Computed values

monoclinic Zn3Se2Te in Cc, no. 9, As-for-Te substitution, with 25% arsenic | HSE06 | calculated widest gap near the Fermi level 1.917 eV | calculated gap between filled and empty levels 0.000 eV
rhombohedral Ni2RhBa2 in R-3m, no. 166, (11-20) face, 4.2 Å thick layer | PBEsol | density of states within about 0.2 eV of the Fermi level 0.946 states/eV per atom
tetragonal LaN2 in I4/mmm, no. 139, neutral vacancy on the La sublattice, supercell of 24 atoms, under lanthanum-rich conditions | LAK (remark: doubtful: it includes the strain energy of another functional's geometry) | formation energy 4.65 eV
tetragonal aluminum nitride (AlN) in P42/mnm, no. 136 | HSE06 | calculated smallest direct gap 5.228 eV [measured: AlN (F-43m): smallest direct gap = 5.93 eV (film, spectroscopic ellipsometry)]
hexagonal hafnium diboride, Cu-for-Hf substitution, site fraction 1/8 | PBEsol | density of states within about 0.4 eV of the Fermi level 0.151 states/eV per atom
tetragonal Cs2TeI4 in I4/mmm, no. 139, (101) face, 6.4 Å thick layer | HSE06 | calculated smallest direct gap 2.720 eV
trigonal VMo2WS8 in P3m1, no. 156 | HSE06+D3(BJ) | largest spin moment on one atom 1.165 μB
rhombohedral calcium nitride hydride (Ca2NH) in R-3m, no. 166, (11-20) face, 3.5 Å thick layer | BEEF-vdW (remark: doubtful: it includes the strain energy of another functional's geometry) | surface energy 0.94 J/m2
monoclinic ordered Ga0.6Al0.4P in C2, no. 5, (100) face, 12.9 Å thick layer | HSE06 | calculated band gap 1.90 eV
ScKSe2, (11-20) slab, ≈14-Å-thick layer with the outermost K substituted by Rb, indices in the ordered crystal's lattice basis | PBEsol | electron affinity 2.68 eV
Sc2In2GaN5 in Immm, (010) surface, 4.6 Å film | optB88-vdW | ionization potential 4.53 eV
Ba2HfTe4 in P21/m, neutral Ba vacancy (site 1 of 2), 28-atom cell | HSE06 | calculated widest gap near the Fermi level 2.177 eV | calculated gap between filled and empty levels 0.000 eV